Calculated properties

Ca2RuH6 in Fm-3m, (111) slab, d_slab = 16.4 Å by GW (G₀W₀@r2SCAN) -> theoretical Eg 4.05 eV
YFe2BSi in I4mm by PET-OMat-S (machine-learned potential) -> cell volume per atom 13.2 A^3/atom
BiMnO3 in Pnma, (100) slab, d_slab = 11.2 Å by PBEsol -> DOS near EF (about ±0.2 eV) 0.115 states/eV per atom, spin polarization around the Fermi energy 100 %, maximum local spin moment 3.315 μ_B
La2AgSi2 in C2/m by PBEsol -> lattice constant a 11.03 Å, b 4.427 Å, lattice constant c 11.05 Å, D_calc 6.273 g/cm^3, average distance from each atom to its closest neighbor 2.735 Å, lattice parameter β (conventional cell) 119.9 deg
AuSn4, (010)-oriented slab, approximately 12 Å thick by LDA (remark: doubtful) -> DOS near EF (about ±0.2 eV) 0.526 states/eV per atom
WN2 in P6_422, (11-20) slab, d_slab = 12.6 Å by r2SCAN+D3(BJ) -> surface formation energy 2.82 J m-2
B4PAsSb2 in R3m, neutral As(Sb) center (site 2 of 2), 32-atom supercell by HSE06 -> theoretical largest energy gap near the Fermi level 1.234 eV, theoretical HOMO-LUMO gap 1.234 eV
SrScAgTe3 in P2_1/m, (001) slab, d_slab = 9.5 Å by HISS+SOC -> theoretical Eg 1.89 eV
Cd7SnS2Se6 in P1 by r2SCAN -> lattice constant a 4.007 Å, b 6.943 Å, lattice constant c 13.28 Å
ordered Cs0.5Rb0.5SbS2 in C2, neutral V(Sb) center (2-fold site), 32-atom supercell by r2SCAN -> average outward relaxation of the first-neighbor shell around the defect 1.209 Å, largest atomic shift in the host crystal 2.821 Å
TiRh5Zn2 in I4/mmm, (100) slab, d_slab = 5.9 Å by r2SCAN -> workfunction 4.81 eV
Sc4P3Te in P6_3/mmc, neutral V(P) center (site 1 of 2), 48-atom supercell by MVS -> DOS near EF (about ±0.4 eV) 0.311 states/eV per atom
Sr4Zn3Si in Pmm2, neutral Zn vacancy (site 3 of 3), 32-atom cell, from the pure elements by r2SCAN+rVV10 (remark: doubtful: it includes the strain energy of another functional's geometry) -> formation energy E_f 0.76 eV
NaReF6 in Fm-3m, (001) slab, d_slab = 8.4 Å by r2SCAN -> average distance from each atom to its closest neighbor 1.931 Å, separation of the film's two opposite outermost atomic planes 8.072 Å, smallest interatomic separation 1.844 Å
SrAsH in P2_1/m, (110) slab, d_slab = 6.3 Å by BEEF-vdW -> theoretical direct gap Eg,dir 1.392 eV
ZrPtS3Te in P3m1 by r2SCAN+SOC (remark: doubtful: it includes the strain energy of another functional's geometry) -> E_f -1.08 eV/atom
SrTeO4 in I4_1/a, neutral H(i) center, 24-atom host supercell, chemical potentials taken from the elemental phases by HSE06 -> formation energy E_f 0.39 eV
Mg2Co3CuO8 in R3m by PBEsol -> maximum local spin moment 0.381 μ_B
ordered ScIn0.5Ga0.5O3 in R3, neutral V(In) center, 40-atom host supercell, chemical potentials taken from the elemental phases by PBEsol -> formation energy E_f 7.89 eV
Ca2NiTe4O10Cl2 in P-1 by r2SCAN -> theoretical largest energy gap near the Fermi level 2.570 eV, theoretical HOMO-LUMO gap 2.570 eV
Co4Pt5Ni4 in I4/m by EAM (force field) -> Hill shear modulus 54.90 GPa, VRH Young's modulus 151.0 GPa, C11 246.8 GPa, C12 169.6 GPa, C13 183.3 GPa, C33 249.2 GPa
Ca2CdAs2 in Cmc2_1, (110) slab, d_slab = 12.4 Å by PBEsol -> theoretical direct gap Eg,dir 0.715 eV [experimental value: bulk Ca2CdAs2 (Cmc21): band gap 1.0 eV (UV/vis absorption)]
Ba2CuGa7 in Cmm2, Si(Ga) center (site 1 of 5), 1 out of 21 by r2SCAN -> lattice constant a 6.349 Å, b 6.344 Å, lattice constant c 10.77 Å, average of the 5 shortest interatomic distances from the doping site 2.616 Å, volumetric strain based on volume per atom -0.565 %
ordered Mg0.5Zn0.5O in Pm, N(O) center (site 2 of 6), 1 out of 16 by PBEsol -> total spin magnetic moment of the cell 0.999 μ_B, maximum local spin moment 0.447 μ_B
Nb7Mo5 in Cmmm, neutral V(Mo) center (next to 4 Mo and 4 Nb), 24-atom supercell by PBEsol -> DOS near EF (about ±0.4 eV) 0.938 states/eV per atom
MnCo2Al in P4/mmm, neutral V(Al) center, 32-atom host supercell, chemical potentials taken from the elemental phases by r2SCAN+rVV10 (remark: doubtful: it includes the strain energy of another functional's geometry) -> formation energy E_f 4.23 eV
BaAu2SnS4 in I222 by PBEsol -> cell volume per atom 25.4 A^3/atom
HfZrAsP in P-6m2, neutral Hf-on-Zr antisite, 32-atom cell, from the pure elements by PBEsol -> formation energy E_f 0.29 eV
MgSc2In in P4/mmm, Zn(In) center, 1 out of 8 by HISS -> DOS near EF (about ±0.4 eV) 0.466 states/eV per atom
hexagonal Mn3Ge in P6_3/mmc by TPSS -> DOS near EF (about ±0.4 eV) 0.925 states/eV per atom, spin polarization around the Fermi energy -19.89 %, maximum local spin moment 3.071 μ_B [experimental value: ordered moment 2 μB (hexagonal, for Mn, neutron diffraction)]
SiAs2, neutral V(Si) center (site 1 of 2) in a sheet, 48-atom supercell by HSE06 -> electron affinity 4.56 eV
YMnFeGe2 in I-4m2 by MS-B86bl -> magnetic moment 1.00 μB per atom